Crystal  Symmetry  System  Functional  Remark  E_f [eV per atom]  observed
Al3GaSb2As2  Fmm2  -  PBE  -  -0.27  -
zinc-blende BP  F-43m  -  SevenNet-0 (machine-learned potential)  -  -0.45  formation enthalpy = -29 kcal/mol (cubic, 295 K, from violet phosphorus)
CdHgSeTe  R3m  -  MACE-MPA-0 (machine-learned potential)  -  -0.36  -
MgZn3Ge4O12  C2  -  PBEsol  -  -1.77  -
AlIn3O6  R3  -  LDA  -  -2.16  -
YGaAlN3  Cm  -  r2SCAN  -  -1.32  -
BiSb3Se6  -  sheet  PET-OMAD-S (machine-learned potential)  -  -0.27  -
Sr2MgB2O6  C2/m  -  PBEsol  doubtful: it includes the strain energy of another functional's geometry  -2.90  -
Sb4S3Te3  C2/m  -  SevenNet-l3i5 (machine-learned potential)  -  -0.16  -
anhydrous lithium hydroxide (LiOH)  P4/nmm  nanosheet, thickness 1 layer  r²SCAN+D4  doubtful: it includes the strain energy of another functional's geometry  -1.66  -
In5AlN4AsP  Cm  -  PBE  -  -0.04  -
SiGe3S8  C2  -  r²SCAN+rVV10  doubtful: it includes the strain energy of another functional's geometry  -0.48  -
Ta2V2CN3  Fmm2  -  PBEsol  -  -1.02  -
In2Al3As5  R3m  -  LDA  -  -0.34  -
GeCSi4  P-1  -  PBE  doubtful: it includes the strain energy of another functional's geometry  0.13  -
GaAlNP  P3m1  -  r2SCAN  -  -0.57  -
HfZrTiN3  Imm2  -  PBE  -  -1.67  -
In3Ga2PAs4  Imm2  -  LDA  doubtful: it includes the strain energy of another functional's geometry  -0.22  -
FeCo2Ni4  R-3m  -  MACE-MPA-0 (machine-learned potential)  -  0.02  -
SnGeSeTe  R3m  -  MS2  doubtful: it includes the strain energy of another functional's geometry  -0.21  -
Ge2BiSbS5  Cm  -  r2SCAN  -  -0.24  -
KRb3Ta4O12  Cm  -  PBEsol  -  -2.70  -
gamma-trisilicon tetranitride  -  -  revPBE+D3  doubtful: it includes the strain energy of another functional's geometry  -0.90  formation enthalpy = -1.149 eV/atom (powder, oxide melt drop solution calorimetry)
Hf2GeN2O3  Cmc2_1  -  PBE  doubtful: it includes the strain energy of another functional's geometry  -2.05  -
calcium dichloride (CaCl2)  R-3m  nanosheet, thickness 1 layer  PET-OMat-S (machine-learned potential)  doubtful: it includes the strain energy of another functional's geometry  -2.57  -
MgSb2O6  C2/m  -  PBE  -  -1.30  MgSb2O6 (bystromite (tetragonal), P42/mnm): formation enthalpy = -1743 kJ/mol (powder, 298.15 K, high-temperature oxide melt solution calorimetry)
Na3AgSb4Se7S  Cm  -  PW91  doubtful: it includes the strain energy of another functional's geometry  -0.56  -
ScNbN2Br2  Pmm2  -  PBE+D3(BJ)  -  -1.49  -
Sc2TaNbO8  P2  -  MACE-MPA-0 (machine-learned potential)  -  -3.28  -
Ca3Ag3As2P  P-62c  -  LDA  doubtful: it includes the strain energy of another functional's geometry  -0.86  -
WReS3Te  P2_1/m  nanosheet, thickness 1 layer  r²SCAN+rVV10  -  -0.45  -
In2GaAs3  Imm2  -  PET-MAD-S 1.6+D3(BJ) (machine-learned potential)  -  -0.38  -